We ran GW (G0W0 from PBE) on InGa2Sb2As (P3m1) (at 6 GPa) and found that its calculated smallest direct gap is 0.731 eV.
We ran r2SCAN+rVV10 on trigonal AlBN2 (P-3m1) and found that its V/N is 10.8 Å³/atom.
We ran GW (G0W0 from PBE) on AlAs (F-43m) (on the lattice of AlP) and found that its calculated smallest direct gap is 3.802 eV. Measurements on unstrained AlAs (F-43m) find a smallest direct gap of 3.0 eV (approximate).
We ran DFT-PBE on monoclinic Cs4AgF5 (C2/m) and found that its conduction-band effective mass is 0.76 m₀.
When orthorhombic Nb2Mo3Co3 (Amm2) is calculated with DFT-PBEsol, the density of states within about 0.2 eV of the Fermi energy is 1.283 states/eV per atom.
We ran PET-OMat-S (machine-learned potential) on trigonal NbZr2CN2 (P3m1) (at 6 GPa) and found that its V/N is 11.7 Å³/atom.
When InBPSb (R3m) is calculated with PET-OMat-S (machine-learned potential) (remark: without LO-TO splitting), the highest-frequency Γ mode without LO–TO splitting is 663 cm^-1.
We ran DFT-PBE on tetragonal PbSi4Ge5 (I-4m2) ((001)-plane biaxial strain: -2%) and found that its V/N is 23.3 Å³/atom.
When alpha-TiO (C2/m) is calculated with DFT (LDA), the shortest interatomic distance involving Ti is 1.956 Å.
We ran MACE-MPA-0 (machine-learned potential) on monoclinic BaPbSn2S4 (C2/m) ((010)-plane biaxial strain: +1%) and found that its V/N is 28.5 Å³/atom.
We ran HSE06@PBE on GaAlAs2 (P3m1) (-1% biaxial strain in the (0001) plane) and found that its calculated smallest direct gap is 1.548 eV.
We ran DFT-PBE on rhombohedral PdCo3Si4 (R3) (remark: without LO-TO splitting) and found that its highest-frequency Γ mode without LO–TO splitting is 394 cm^-1.
When CsCl-type RhAl (at 7.5 GPa) is calculated with DFT-PBE, the density of states within about 0.2 eV of the Fermi energy is 0.260 states/eV per atom and the average electron speed at the Fermi level is 5.809 10⁵ m/s.
We ran PBE+D3(BJ) on monoclinic In3SbSe3Te3 (Pm) (remark: without LO-TO splitting) and found that its highest-frequency Γ mode without LO–TO splitting is 188 cm^-1.
When trigonal CaMg2Bi2 (P-3m1) is calculated with PBE+D3(BJ), the V/N is 29.6 Å³/atom. Experimentally, CaMg2Bi2 (P-3m1) has a volume of 29.57 Å³/atom (173 K, diffraction).
We ran rSCAN on a sheet of MoSeTe (+0.75% biaxial strain in its plane) and found that its calculated smallest direct gap is 0.355 eV.
When YZnGaO4 (R3m) is calculated with SevenNet-0 (machine-learned potential), the compression modulus is 148 GPa.
When Be4ReGa (F-43m) (+1% uniaxial strain along [111]) is calculated with DFT-PBEsol (remark: doubtful), the E_strain is -0.027 meV per atom.
We ran PET-OMAD-S (machine-learned potential) on tetragonal Pb2CGe (P-4m2) and found that its elastic modulus C44 is 21.53 GPa.
When a sheet of Bi2Te3 is calculated with DFT-PBEsol, the EA is 4.44 eV.
We ran DFT-r2SCAN on Heusler MnPt2Al (Fm-3m) (on the lattice of MnAu2Al) and found that its density of states within about 0.2 eV of the Fermi energy is 0.433 states/eV per atom, its average electron speed at the Fermi level is 8.059 10⁵ m/s, its spin polarization around the Fermi energy is -15.51 % and its highest spin moment of any atom is 4.123 μB.
We ran DFT-r2SCAN on orthorhombic GaSBr (Pmmn) (-2.4% uniaxial deformation along [010]) and found that its calculated energy gap is 1.65 eV.
When RuIrCu6Al8 (Cmmm) (+0.5% uniaxial strain along [100]) is calculated with DFT-PBE, the a-axis lattice constant is 6.041 Å, the lattice parameter b is 22.97 Å, the c is 3.108 Å, the ρ_calc is 6.857 g/cm3, the mean nearest-neighbor separation is 2.582 Å and the shortest Cu–X distance (X in the first shell) is 2.574 Å.
When WAs (I41md) is calculated with MACE-MPA-0 (machine-learned potential), the polycrystalline shear modulus in the Voigt-Reuss-Hill approximation is 85.74 GPa, the Hill-averaged Young's modulus is 225.9 GPa, the elastic modulus C11 is 350.4 GPa, the elastic modulus C12 is 229.7 GPa, the elastic modulus C13 is 135.2 GPa and the elastic modulus C33 is 238.1 GPa.